Calculated properties

LaAuSe2 (C2/m), -2% biaxial strain in the (001) plane; rMS-RPBEl; computed smallest direct gap: 1.546 eV
CdMg₅O₆ (#10); optB88-vdW; computed smallest direct gap: 2.879 eV
S₆SnTiZr (#8), under biaxial strain of +1.6% in the (001) plane; rVV10; computed smallest direct gap: 0.715 eV
LiPtScSn (#216), under biaxial strain of +1% in the (001) plane; HSE; computed smallest direct gap: 1.717 eV
Na₃S₂Se₂V (#42); GGA-PBEsol; computed smallest direct gap: 0.687 eV
AlGa₂P₃ (#119); r²SCAN0; computed smallest direct gap: 3.359 eV
MgO₃Zn₂ (#164); DFT-LDA; computed smallest direct gap: 1.905 eV [measured: MgO3Zn2 (alloy, P63mc): band gap 3.99 eV (film, optical transmission)]
O₅V₂ (#2), ε_[100] = +2%, uniaxial; HSE06+D3(BJ) (remark: doubtful: the step to a band edge, which was taken from another method's bands, may not hold here); computed smallest direct gap: 3.684 eV [measured: unstrained O5V2 (Pmmn): smallest direct gap 2.3 eV (powder, diffuse reflectance)]
zinc-blende CdS, ε_[111] = +0.8%, uniaxial; DFT-LDA; computed smallest direct gap: 0.930 eV [measured: unstrained CdS (sphalerite, F-43m): band gap 2.42 eV (298 K)]
CsNaS (#194); HSE; computed smallest direct gap: 3.139 eV
Ge₄Hf₄PdPt₃ (#215); LDA (VWN); computed smallest direct gap: 0.907 eV
AgO₂Sc (#194); HSE; computed smallest direct gap: 3.801 eV
Al₃AsP₂ (#119); HSE; computed smallest direct gap: 2.596 eV
CsRbH2I4 (I422); evGW0@r²SCAN; computed smallest direct gap: 6.289 eV
GaPSi (#160); r²SCAN; computed smallest direct gap: 1.647 eV
AlB2N3 (Cmc21), at 12 GPa; HSE; computed smallest direct gap: 6.077 eV